DFT (LDA) gives Cu4CoSnSiS7 in P1 (remark: not the ground state) a magnetic moment per atom of 0.21 μB/atom.
HISS gives TaNiGa in P-62m an average DOS within approximately ±0.2 eV of the Fermi level of 0.220 states/eV per atom.
DFT-r2SCAN predicts that Ga substituting for Al in Ti8Al2C3N3 in P-3m1 (25% Ga) has an average DOS within approximately ±0.4 eV of the Fermi level of 0.312 states/eV per atom.
MACE-MPA-0 (machine-learned potential) predicts that filled β-Mn-type Mo3Pt2N has a volume per atom of 13.6 Å3/atom.
DFT (LDA) gives a neutral S vacancy defect in CaAl2S2Se2 in Cccm (56-atom cell) a computed maximum bandgap in the neighbourhood of the Fermi energy of 2.197 eV and a computed energy gap between occupied and unoccupied states of 2.197 eV.
DFT-PBEsol predicts that neutral antisite Co on the Zn sublattice (next to 8 Ti and 6 Zn) in Ti4CoZn3 in P4/mmm (32-atom cell) (remark: doubtful) has an average DOS within approximately ±0.4 eV of the Fermi level of 0.922 states/eV per atom, a spin polarisation of the electronic states near the Fermi level of 4.93 %, a net spin magnetic moment per cell of 1.103 Bohr magnetons and a highest spin moment of any atom of 0.984 Bohr magnetons.
DFT-HSE06 gives HfPtGa6 in R-3m a formation energy of -0.40 eV/atom.
DFT (LDA) predicts that a neutral S vacancy defect (next to 3 Cd and 1 Zn) in ordered Cd0.6Zn0.4S0.4Te0.6 in Cm (30-atom cell, from the pure elements) (remark: doubtful: it includes the strain energy of another functional's geometry) has a defect formation energy of 3.35 eV.
WC gives the (010) surface of TiSiGe in Fdd2 (8.6 Å film) (remark: doubtful: it includes the strain energy of another functional's geometry) a surface formation energy of 1.97 J/m2.
vdW-DF3-opt2 gives a neutral Zr vacancy defect in ordered ZrGe1.5Si0.5N4 in Imm2 (28-atom cell, from the pure elements) (remark: doubtful: it includes the strain energy of another functional's geometry) a defect formation energy of 9.83 eV.
PET-OMat-S (machine-learned potential) predicts that the (001) surface of Cr2ZrS4 in C2/m (10.8 Å film) has a surface formation energy of 0.24 J/m2.
SCAN predicts that Fe4Si3Ge in Im-3m (remark: doubtful) has an average DOS within approximately ±0.4 eV of the Fermi level of 0.391 states/eV per atom.
MACE-MPA-0 (machine-learned potential) predicts that NaO in Immm has a volume per atom of 14.1 Å3/atom. In the lab, NaO (P-62m) shows a volume of 12.48 Å³/atom (diffraction).
MACE-MPA-0 (machine-learned potential) predicts that ordered W1.5Mo1.5CrN4 in P3m1 has a single-crystal elastic constant C44 of 186.4 GPa and a Poisson's ratio (Hill) of 0.300.
DFT-HSE06 gives a neutral N interstitial in Sc3Zn2Ga in P-3m1 (36-atom cell, from the pure elements) (remark: doubtful: it includes the strain energy of another functional's geometry) a defect formation energy of -1.73 eV.
DFT-r2SCAN gives the (100) surface of WCo2Pt in I-4m2 (7.3 Å film) a magnetic moment per atom of 0.70 μB/atom.